First-principles data

| compound | symmetry | experiment | functional | remark | ω_max(Γ) [cm^-1] |
|---|---|---|---|---|---|
| phosphorus pentabromide | Pbcm | highest zone-centre phonon = 474 cm⁻¹ (Raman spectroscopy) | r²SCAN+rVV10 | without LO-TO splitting | 467 |
| Li3Ga(BO3)2 | P-1 | - | DFT-r2SCAN | without LO-TO splitting | 1416 |